{"compound": "zinc-blende AlSb", "method": "LDA", "mean atomic volume [Å³/atom]": 28.4, "measured": "volume = 28.86 Å³/atom (diffraction)"}